Computed values

1. Cu4MnHgGe2Te8 (Amm2): GAM magnetic moment 0.3 μB per atom
2. Rb4NiO4 (C2/m): PBEsol magnetic moment 0.2 μB per atom
3. Lu4Sc2IrO12 (P1): PBEsol magnetic moment 0.2 μB per atom
4. Fe5PtPd3Ni (P4mm), (110) surface, 5.6 Å film: HSE06 magnetic moment 1.9 μB per atom
5. MgCrF6 (P312): PBEsol magnetic moment 0.2 μB per atom
6. Co2Pd2Ni (R3m), (11-20) surface, 3.9 Å film: PBEsol magnetic moment 1.1 μB per atom
7. Co2Cu2Ni (C2/m): LDA magnetic moment 0.7 μB per atom
8. vanadium(IV) selenide (Cmce): HSE06+D3(BJ) magnetic moment 0.3 μB per atom
9. ZrCo2Al (Fm-3m), (110) surface, 4.2 Å film: HSE12s magnetic moment 0.7 μB per atom
10. BaCuCrAs2 (I-4m2): r2SCAN magnetic moment 0.6 μB per atom
11. D019 WCo3: optPBE-vdW magnetic moment 0.2 μB per atom
12. MnRhAs (11-20) (P63mc), d_slab = 8.1 Å: PBEsol magnetic moment 1.2 μB per atom
13. Co2Ni3Cu (0001) (P-3m1), d_slab = 12.1 Å: r2SCAN+rVV10 magnetic moment 1.0 μB per atom
14. Cs2KMoCl6 (Fm-3m): r2SCAN magnetic moment 0.3 μB per atom
15. MoFe2Pt3 (101) (P4/mmm), d_slab = 10.5 Å: r2SCAN magnetic moment 1.2 μB per atom
16. Ni8P (I4/mmm): HSE12s (remark: doubtful: the run may have ended in a false, metastable or unconverged electronic or spin state) magnetic moment 0.7 μB per atom
17. CoPt3 (Pm-3m), (111) surface, 6.6 Å film: SCAN+rVV10 magnetic moment 0.8 μB per atom
18. Nb2CrRu (110) (P4/mmm), d_slab = 6.6 Å: r2SCAN magnetic moment 0.4 μB per atom
19. MoRu3Ni2 (010) (Amm2), d_slab = 4.0 Å: PBEsol magnetic moment 0.2 μB per atom
20. plutonium(III) oxyfluoride (P4/nmm): r2SCAN magnetic moment 1.7 μB per atom
21. Co3Cu, (11-20)-oriented slab, roughly 7 Å in thickness, corresponding to a {110} face of the cubic parent: BEEF-vdW magnetic moment 1.2 μB per atom
22. PdNi3 (R-3m): PBEsol magnetic moment 0.5 μB per atom; vs observed: Ni0.75Pd0.25 (alloy, Fm-3m): saturation moment per atom 0.59 μB
23. UFe2P2 (I4/mmm): PBEsol magnetic moment 0.1 μB per atom
24. RuTlF6 (R-3m), (11-20) surface, 7.7 Å film: HISS magnetic moment 0.4 μB per atom
25. MnCo4Ni4 (100) (I4/mmm), d_slab = 3.7 Å: HSE06 (remark: doubtful) magnetic moment 1.7 μB per atom
26. Mn2Co4Au2N (I4/mmm): LDA magnetic moment 1.1 μB per atom
27. Fe2RhAu (100) (I4/mmm), d_slab = 5.7 Å: r2SCAN magnetic moment 1.8 μB per atom
28. HfMn2 (P63/mmc): r2SCAN (remark: doubtful) magnetic moment 0.7 μB per atom
29. wolframite-type ferrous tungstate: HSE06 magnetic moment 0.7 μB per atom
30. PtFeO2 (R-3m), (11-20) surface, 4.2 Å film: r2SCAN magnetic moment 1.0 μB per atom
31. Ir2CoAl, (11-20)-oriented slab, ca. 8 Å thick, outermost aluminum exchanged for copper: HSE06 magnetic moment 0.5 μB per atom
32. LaCrCl2F4 (I4/mmm): optPBE-vdW magnetic moment 0.4 μB per atom